[PET-OMat-S (machine-learned potential)] Na3BN2 (space group P21/c), -0.8% biaxial strain in the (100) plane: V/N = 14 Å3/atom [measured: unstrained Na3BN2 (P21/c): volume 13.87 Å³/atom (diffraction)]
[MACE-MPA-0+D3(BJ) (machine-learned potential)] Cs₂BiSbO₄ (space group P1): bulk modulus B0 = 24 GPa
[DFT (PBEsol)] SrIn₂As₂ (space group P6₃/mmc): lowest Γ-point phonon frequency excluding acoustic modes (imaginary reported as negative) = 31.41 cm-1
[r2SCAN meta-GGA] Ba₂TiNbO₆ (space group P4/mmm), at p = 2.5 GPa: density of states within about 0.2 eV of the Fermi energy = 0.196 states/eV per atom
[DFT (PBEsol)] ordered Ga₀.₇₅Al₀.₂₅P (space group Amm2), +1.5% (001) biaxial strain, out-of-plane dimension fixed: E_strained − E_unstrained = 4.986 meV per atom, mean in-plane stress σ∥ (positive = tensile) = 2.718 GPa
[DFT-LDA] InGa₂PAs₂ (space group Imm2), -2% isotropic strain within the (001) plane: calculated Eg (direct) = 0.360 eV
[DFT (PBEsol)] RuCoIr2Si8 (space group P2/m): density of states within about 0.4 eV of the Fermi energy = 0.436 states/eV per atom
[EAM (force field)] titanium aluminide (space group P-6m2), -1% isotropic strain within the (0001) plane: lowest Γ-point phonon frequency excluding acoustic modes (imaginary reported as negative) = 184.2 cm-1
[r2SCAN+D4] Sb₂AsPSe₈, isolated sheet: hole effective mass (harmonic mean over directions) = 0.154 m0
[DFT (PBE)] titanium orthosilicate (space group C2), +1.5% isotropic strain within the (001) plane: d_max from Ti to its first coordination shell = 1.826 angstrom, lattice strain Δd/d0 of the (001) planes = -1.580 %
[vdW-DF] Ru₇Cu (space group P4/mmm): density of states within about 0.2 eV of the Fermi energy = 1.742 states/eV per atom
[MACE-MPA-0 (machine-learned potential)] Pb2SnS2Se (space group I4mm): ΔHf = -0.5 eV/atom
[B3LYP] HfSn₃S₇Se (space group Pm), -1% strain applied along the [100] axis (remark: doubtful: the step to a band edge, which was taken from another method's bands, may not hold here): calculated Eg (direct) = 1.686 eV
[SCAN] Cs2ZrF4Br2 (space group P4/mmm), +2% uniaxial strain along [001], other dimensions held (remark: doubtful: it includes the strain energy of another functional's geometry): E_strained − E_unstrained = 3.581 meV per atom
[r2SCAN meta-GGA] KBiTi2O6 (space group Fm-3m), at 2 GPa: a-axis length = 7.757 angstrom, density = 6.259 g/cm³, mean nearest-neighbor separation = 2.100 angstrom, minimum distance from K to its nearest neighbors = 2.742 angstrom, d_max from K to its first coordination shell = 2.742 angstrom, volumetric strain = -1.002 % [measured: K0.5Bi0.5TiO3 (alloy, tetragonal, P4mm) at ambient pressure: density 5.77 g/cm³ (ceramic, 298 K, X-ray density, powder XRD Rietveld)]
[DFT (PBE)] Ge₂SiN₄ (space group Pm), [001], [010] shear strain component = +1.2% (remark: doubtful): hole effective mass (harmonic mean over directions) = 1.540 m0
[DFT (PBEsol)] SnHgZnO3 (space group Cm), at 8 GPa: density of states within about 0.2 eV of the Fermi energy = 0.049 states/eV per atom
[PW91] Al2SeS (space group P-3m1), on the lattice of Ga2SeS: calculated Eg (direct) = 2.139 eV
[r2SCAN+rVV10] SiGe (space group P3m1): V/N = 21 Å3/atom
[PET-OMAD-S (machine-learned potential)] RbBC₇ (space group Amm2): bulk modulus B0 = 98 GPa
[GFN1-xTB (tight binding)] tungsten trisulfide (space group P4/nmm), at p = 4 GPa: V/N = 25 Å3/atom
[SevenNet-l3i5 (machine-learned potential)] ordered ZnGa₀.₅In₁.₅O₄ (space group Cm): bulk modulus B0 = 145 GPa
[PET-OMAD-S+D3(BJ) (machine-learned potential)] ordered Ba₀.₅Sr₀.₅TiO₃ (space group Amm2), +1% isotropic strain within the (001) plane: E_strained − E_unstrained = 2.774 meV per atom, mean in-plane stress σ∥ (positive = tensile) = 3.613 GPa
[PET-OMAD-S (machine-learned potential)] NaOs₂O₆ (space group Fd-3m): V/N = 14 Å3/atom